DFT results

Zr3SrSb4 (#69); r²SCAN; cell volume per atom 27 Å3/atom
CaBeAlPN4 (P31); r²SCAN; cell volume per atom 10 Å3/atom
Ta2B (#87); r²SCAN; cell volume per atom 14 Å3/atom; vs measured: Ta2B (I4/mcm): volume 13.56 Å³/atom (diffraction)
Nb3Sc2Si4 (#14); r²SCAN; cell volume per atom 17 Å3/atom
Na2HI (#129); r2SCAN+rVV10; cell volume per atom 23 Å3/atom
MnS2C2N2 (#12); r2SCAN+rVV10; cell volume per atom 17 Å3/atom; vs measured: volume 18.02 Å³/atom (2 K, diffraction)
Zn8RhGe6TaO24 (#2); r2SCANh; cell volume per atom 9 Å3/atom
Al2Zn2LiAsS4 (#5); r²SCAN; cell volume per atom 20 Å3/atom
YIn2B3O9 (#15); HSE; cell volume per atom 11 Å3/atom
Sn2GeSi (#122); r²SCAN; cell volume per atom 28 Å3/atom
RuNb11Si24 (#21); r²SCAN; cell volume per atom 14 Å3/atom
Na15CuC8N16 (#8), no spin; r²SCAN; cell volume per atom 13 Å3/atom
InAs (#136); r²SCAN; cell volume per atom 30 Å3/atom; vs measured: InAs (F-43m): volume 27.79 Å³/atom (diffraction)
Fr2Si4O9 (#176); HSEsol; cell volume per atom 13 Å3/atom
U2ScLiO4Cl8 (#5); r2SCAN+rVV10; cell volume per atom 23 Å3/atom
Bi12TlO20 (#197); GGA-PBEsol; cell volume per atom 16 Å3/atom
Ti3N4 (P63/m); r²SCAN; cell volume per atom 12 Å3/atom
AlCo4Y (#65); r²SCAN; cell volume per atom 15 Å3/atom
In6HgCu6BaO14 (#148); HSE; cell volume per atom 15 Å3/atom
GaZn8LiSe2S8 (#4); r2SCAN+rVV10; cell volume per atom 20 Å3/atom
Zr3InC2Bi (#10); r²SCAN; cell volume per atom 18 Å3/atom
Au2Co2Ti3 (#139); r²SCAN; cell volume per atom 15 Å3/atom
Sn3CuRh2Zr3 (#44); r²SCAN; cell volume per atom 21 Å3/atom
Al6Zn2MgO12 (#164); r²SCAN; cell volume per atom 9 Å3/atom
Zn2NF (#33); HSE; cell volume per atom 14 Å3/atom
NiP (#61); r²SCAN; cell volume per atom 12 Å3/atom; vs measured: volume 12.72 Å³/atom (diffraction)
pyrite-type GeN2 (Pa-3); r²SCAN; cell volume per atom 9 Å3/atom
TlSe-type GaInTe2; r2SCAN+rVV10; cell volume per atom 30 Å3/atom
Pd4Pb (I4/m); r²SCAN; cell volume per atom 16 Å3/atom
Mg3Mn2C5N10 (#12); r2SCAN+rVV10; cell volume per atom 11 Å3/atom
MgRbBO3 (#14); r²SCAN; cell volume per atom 15 Å3/atom
VLa3O7 (#173); r²SCAN; cell volume per atom 15 Å3/atom